rhombohedral perovskite potassium metaniobate by r2SCANh → calculated largest eigenvalue gap in the neighborhood of the Fermi level 3.519 eV, calculated occupied-unoccupied gap 3.519 eV
Zr4Pd2Bi5Sb [Fmm2] by r2SCAN → average distance from Bi to its 5 nearest neighbors 3.007 angstrom
boron nitride [P-6m2] by r2SCAN+rVV10 → mean atomic volume 8.7 Å³ per atom; vs experiment: BN (F-43m): volume 5.91 Å³/atom (diffraction)
12H-cadmium diiodide [P-3m1], ultrathin sheet, thickness of 2 layers by HSE06+D3 → calculated minimum direct band gap 3.568 eV; vs experiment: CdI2 (P63mc): smallest direct gap 3.8 eV (at an unstated temperature, by optical reflectivity, on a single crystal)
MgPd3Au3 [P6_3/m], Cd_Pd center, substituted fraction x = 1/12 by HSE06 → D(E) averaged from about 0.4 eV below to about 0.4 eV above EF 0.260 states/eV per atom
Y2CSe [P6_3/mmc], neutral V_C center, supercell of 32 atoms by PBEsol → D(E) averaged from about 0.4 eV below to about 0.4 eV above EF 0.247 states/eV per atom
ZrTi2V3C6 [C2/m] by PBEsol (remark: doubtful: it relaxed to a cell whose proportions differ from the given one's by over 8%) → D(E) averaged from about 0.4 eV below to about 0.4 eV above EF 0.400 states/eV per atom
Cd3HgS3Se [Cm], (010) face, 10.4 Å thick layer by vdW-DF2 → VBM depth below vacuum 6.11 eV
cadmium monoxide [Pm-3n], (110) face, 8.8 Å thick layer by LAK → calculated minimum direct band gap 1.025 eV; vs experiment: bulk CdO (Fm-3m): smallest direct gap 2.3 eV (approximate)
Mn6Al2GaB6 [C2/m] by PBEsol → crystal density 6.411 g/cc, mean nearest-neighbor separation 1.994 angstrom, lattice parameter a 6.311 angstrom, lattice parameter b 11.07 angstrom, cell length c 4.021 angstrom, conventional-cell β 107.1 deg
Ca3Pt4Ga4 [I-42m] by LDA → D(E) averaged from about 0.4 eV below to about 0.4 eV above EF 0.339 states/eV per atom
GaAl7Sb8 [Cm], neutral O_i center, 32-site supercell, all Δμ = 0 relative to the elemental phases by LDA (remark: doubtful: it includes the strain energy of another functional's geometry) → ΔEf -2.35 eV
chalcopyrite copper aluminium ditelluride, Mn_Cu center, substituted fraction x = 1/8 by HSE06 (remark: doubtful: it includes the strain energy of another functional's geometry) → substitutional energy 0.98 eV
Sc2Au4ZnGa [R-3m], (11-20) face, 4.6 Å thick layer by PBEsol → electron work function 4.23 eV
CdB2GeO6 [R-3], Si_B center, substituted fraction x = 1/8 by r2SCAN → substitutional energy 2.47 eV
PdWP2 [P63/mmc], Bi substituting for P, 1 in 16 by PBEsol → D(E) averaged from about 0.4 eV below to about 0.4 eV above EF 0.324 states/eV per atom